{"compound": "Hf3ZrTi2N6", "space_group": "P-1, no. 2", "method": "PBEsol", "remark": "doubtful: it relaxed to a cell whose proportions differ from the given one's by over 8%", "bulk modulus B0 [GPa]": 276}
{"compound": "Ag5CuSn2", "space_group": "Pmm2", "method": "PBEsol", "bulk modulus B0 [GPa]": 104}
{"compound": "CdHgSSe", "space_group": "P3m1, no. 156", "method": "MACE-MPA-0 (machine-learned potential)", "bulk modulus B0 [GPa]": 43}
{"compound": "Ti2Pt2SiGe", "space_group": "P-4m2, no. 115", "method": "PBEsol", "bulk modulus B0 [GPa]": 173}
{"compound": "ZnSnS3", "space_group": "P3m1, no. 156", "system": "initialized in the P3m1 phase", "method": "PET-OMat-S+D3(BJ) (machine-learned potential)", "bulk modulus B0 [GPa]": 24}
{"compound": "HfZrSi4", "space_group": "F222", "method": "PET-OMat-S (machine-learned potential)", "bulk modulus B0 [GPa]": 124}
{"compound": "Cd7S2Se5", "space_group": "R-3m, no. 166", "method": "MACE-MPA-0 (machine-learned potential)", "bulk modulus B0 [GPa]": 61}
{"compound": "MgYLuGe2", "space_group": "Cmmm", "method": "SevenNet-l3i5 (machine-learned potential)", "bulk modulus B0 [GPa]": 73}
{"compound": "VH2", "space_group": "Fm-3m, no. 225", "system": "same cell size and shape as TiH2", "method": "PET-OMat-S (machine-learned potential)", "bulk modulus B0 [GPa]": 78}
{"compound": "δ-TaN", "method": "LDA", "bulk modulus B0 [GPa]": 376, "observed": "TaN (phase not stated): bulk modulus = 288 GPa"}
{"compound": "PbSrTi2O6", "space_group": "Fm-3m, no. 225", "method": "SevenNet-0 (machine-learned potential)", "bulk modulus B0 [GPa]": 166}
{"compound": "LaAgSb2", "space_group": "P4/nmm", "method": "PET-OMat-S (machine-learned potential)", "bulk modulus B0 [GPa]": 58, "observed": "bulk modulus = 67.5 GPa (tetragonal ZrCuSiAs-type, powder, 300 K, synchrotron XRD under pressure)"}
{"compound": "Ti3Mo3C2P4", "space_group": "P-3m1, no. 164", "method": "PET-OMAD-S (machine-learned potential)", "bulk modulus B0 [GPa]": 207}
{"compound": "Sn3S2Se", "space_group": "P-3m1, no. 164", "method": "r2SCAN", "bulk modulus B0 [GPa]": 56}
{"compound": "MnCoPt2", "space_group": "Pmmm, no. 47", "method": "MACE-MPA-0 (machine-learned potential)", "bulk modulus B0 [GPa]": 205}
{"compound": "Au2S3I", "space_group": "R-3m, no. 166", "method": "SevenNet-l3i5 (machine-learned potential)", "bulk modulus B0 [GPa]": 37}
{"compound": "fluorite-type AuGa2", "method": "PBE", "bulk modulus B0 [GPa]": 70}
{"compound": "B2 SiRu", "method": "PET-OMat-S (machine-learned potential)", "bulk modulus B0 [GPa]": 249}
{"compound": "perovskite RbMnF3", "method": "MACE-MPA-0 (machine-learned potential)", "remark": "not the ground state", "bulk modulus B0 [GPa]": 54, "observed": "bulk modulus = 67.5 GPa (adiabatic)"}
{"compound": "Heusler LiAg2In", "space_group": "Fm-3m", "method": "PET-MAD-S 1.6 (machine-learned potential)", "bulk modulus B0 [GPa]": 63}
{"compound": "RuSe2", "space_group": "Pa-3", "method": "PBE", "bulk modulus B0 [GPa]": 140}
{"compound": "SnSi11", "space_group": "P3m1, no. 156", "method": "SevenNet-l3i5 (machine-learned potential)", "bulk modulus B0 [GPa]": 78}
{"compound": "Al4P2AsSb", "space_group": "P-42m", "method": "MACE-MPA-0+D3(BJ) (machine-learned potential)", "bulk modulus B0 [GPa]": 88}
{"compound": "AgPbAs", "space_group": "P4_2/mmc, no. 131", "method": "PBEsol", "bulk modulus B0 [GPa]": 46}
{"compound": "hcp Cd", "space_group": "P6_3/mmc, no. 194", "method": "PBEsol", "bulk modulus B0 [GPa]": 57, "observed": "bulk modulus = 46.74 GPa (hexagonal close-packed)"}
{"compound": "In5AlP2As4", "space_group": "Cm, no. 8", "method": "PET-OMAD-S+D3(BJ) (machine-learned potential)", "bulk modulus B0 [GPa]": 64}
{"compound": "LaAs", "space_group": "F-43m, no. 216", "method": "LDA", "bulk modulus B0 [GPa]": 48, "observed": "LaAs (Fm-3m): bulk modulus = 92 GPa"}
{"compound": "WMo2GeSi5", "space_group": "Cm, no. 8", "method": "MACE-MPA-0 (machine-learned potential)", "bulk modulus B0 [GPa]": 249}
{"compound": "Mg2CdZnO4", "space_group": "R3m", "method": "SevenNet-l3i5 (machine-learned potential)", "bulk modulus B0 [GPa]": 150}
{"compound": "Ga2CS", "space_group": "P3m1, no. 156", "method": "PET-OMAD-S (machine-learned potential)", "bulk modulus B0 [GPa]": 90}
{"compound": "WN", "space_group": "P6_3/mmc, no. 194", "method": "PBEsol", "bulk modulus B0 [GPa]": 410, "observed": "WN (P-6m2): bulk modulus = 383 GPa"}
{"compound": "VPtSi", "space_group": "F-43m", "method": "PBEsol", "bulk modulus B0 [GPa]": 188}